Computed values

Within DFT (PBEsol), tetragonal BiOCl [P4/nmm] is found to have a highest phonon at Γ with LO-TO splitting of 522 cm⁻¹.
In the lab, Cu2CdSiS4 (Pmn21) shows a band gap of 2.45 eV (orthorhombic). wurtzite-stannite Cu2CdSiS4 (r²SCAN-relaxed geometry) was studied in B3LYP, where its theoretical least direct gap equals 2.64 eV.
Experiment gives ZrO2 (Fm-3m) a volume of 10.99 Å³/atom (diffraction). Within HSE06 hybrid DFT, cubic ZrO2 [Fm-3m] is found to have a volume of 11 Å³ per atom.
In experiments on AlN (F-43m), the zone-centre TO phonon is 655 cm⁻¹ (zincblende). Within DFT (PBEsol), zinc-blende AlN is found to have a TO phonon at Γ of 649 cm⁻¹.
Within DFT (PBE), MAX-phase Ti2GeC is found to have a formation energy of -0.8 eV per atom.
Experimentally, Y3Ga5O12 (Ia-3d) has a band gap of 6.6 eV (garnet, 298 K). cubic Y3Ga5O12 [Ia-3d] (r²SCAN-relaxed geometry) was studied in HSE06 hybrid DFT, where its theoretical band gap equals 5.3 eV.
In experiments on RhGa (Pm-3m), the formation enthalpy is -146 kJ/mol (give or take 0.024, by direct synthesis calorimetry). Within PET-MAD (a learned potential that was trained on r2SCAN), at its own relaxed structure and not DFT's, B2 RhGa [Pm-3m] is found to have a formation energy of -0.7 eV per atom.
Within DFT (PBE), B2 YRh [Pm-3m] is found to have a spin moment of Rh of 0.00 μB.
In experiments on Ag7PbP3S12 (monoclinic), the band gap is 2.09 eV. Ag7PbP3S12 [P21/c] (on the r2SCAN structure) was studied in r2SCANh, where its theoretical band gap equals 2.6 eV.
Measurements on CeO2 (Fm-3m) find a volume of 13.20 Å³/atom (diffraction). Within SCAN, cubic CeO2 is found to have a volume of 13 Å³ per atom.
In experiments on K2B6O10 (phase not stated), the formation enthalpy is -1107.4 kcal/mol (polycrystal, 298 K, solution calorimetry). Within vdW-DF-cx, KB3O5 [P21/c] is found to have a formation energy of -2.5 eV per atom.
double perovskite Sr2CaWO6 [P2_1/c] was studied in LAK, where its formation energy equals -3.1 eV per atom.
Measurements on NaH3Se2O6 (P21/c) find an optical gap of 4.95 eV (α, single crystal, 293 K, optical absorption edge). Within HSE06 hybrid DFT, monoclinic NaH3Se2O6 [P2_1/c] is found to have a theoretical least direct gap of 6.10 eV.
In experiments on CuGeO3 (Pmma), the electronic permittivity is 3.5 (along x, axis labelled x in source). Within HSE06 hybrid DFT, orthorhombic CuGeO3 [Pmma] (cell and ions relaxed in r2SCAN+rVV10) (remark: on the structure from r²SCAN+rVV10) is found to have an electronic permittivity of 3.50.
AlI3 [P21/c] was studied in revPBE+D3, where its lattice constant a equals 9.463 Å, its lattice constant b equals 5.921 Å, its lattice constant c equals 11.759 Å and its cell angle β equals 107.95 degrees.
Measurements on SrBi2O6 (P-31m) find a = 5.541, c = 5.34 Å (diffraction). trigonal SrBi2O6 [P-31m] was studied in AM05, where its lattice constant a equals 5.577 Å and its lattice constant c equals 5.408 Å.
Experimentally, LaSe (Fm-3m) has a volume of 27.82 Å³/atom (diffraction). rock-salt LaSe [Fm-3m] was studied in vdW-DF-cx, where its volume equals 27 Å³ per atom.
As measured, TmPt3 (Pm-3m) has a formation enthalpy of -364.4 kJ/mol, or -0.9442 eV/atom (powder, direct synthesis calorimetry). Within rev-vdW-DF2, AuCu3-type TmPt3 is found to have a formation energy of -1.1 eV per atom.
As measured, MnSe2 (Pa-3) has a = 6.43 Å (cubic). Within r2SCANh, pyrite-type MnSe2 is found to have a lattice constant a of 6.438 Å.
orthorhombic RbCuZrSe3 [Cmcm] was studied in DFT (PBE), where its formation energy equals -1.1 eV per atom.
As measured, Sc2O3 (Ia-3) has a volume of 11.89 Å³/atom (296 K, diffraction). cubic Sc2O3 [Ia-3] was studied in r2SCAN meta-GGA, where its volume equals 12 Å³ per atom.
In experiments on TiPd3 (P63/mmc), a = 5.489, c = 8.964 Å. Within optB86b-vdW, D024 TiPd3 is found to have a lattice constant a of 5.506 Å and a lattice constant c of 8.993 Å.
tetragonal CsO2 [I4/mmm] was studied in revPBE+D3, where its net magnetic moment equals 0.3 μB per atom.
In experiments on Nd3Ni13B2 (P6/mmm), the Debye temperature is 285.9 K (from data over 0.3-300 K). Nd3Ni13B2 [P6/mmm] was studied in DFT (PBE), where its longitudinal speed of sound equals 5.33 km/s, its transverse speed of sound equals 2.87 km/s and its Debye temperature equals 401 K.
Within r2SCAN+rVV10, YBCO (Ba2YCu3O7) is found to have a cohesive energy of 5.29 eV per atom.
In experiments on BiNbO4 (Pnna), a = 5.683, b = 11.717, c = 4.985 Å (diffraction, on the paper's own axes). orthorhombic BiNbO4 [Pnna] was studied in B3LYP, where its lattice constant a equals 5.796 Å, its lattice constant b equals 11.854 Å and its lattice constant c equals 5.084 Å.
Experimentally, MoSe2 (P63/mmc) has a smallest direct gap of 1.42 eV (bulk). 2H-MoSe2 [P6_3/mmc] was studied in RPBE (remark: it relaxed far from the starting structure), where its theoretical least direct gap equals 1.37 eV.
Experimentally, YVO4 (I41/amd) has a volume of 13.28 Å³/atom (diffraction). Within vdW-DF2, wakefieldite (YVO4) is found to have a volume of 14 Å³ per atom.
monoclinic Ba6BiB3S12 [P2_1/c] was studied in DFT (PBE), where its formation energy equals -1.4 eV per atom.
Within PBEsol with ACBN0's U's, B3 MgS (r²SCAN-relaxed geometry) is found to have a theoretical band gap of 5.5 eV.
Within PBE+D3, 2-MnP4 [P-1] is found to have a spin moment of Mn of 0.00 μB.
Within HSEsol, pyrophanite (MnTiO3) (remark: the highest polar mode's) is found to have a TO phonon at Γ of 708 cm⁻¹.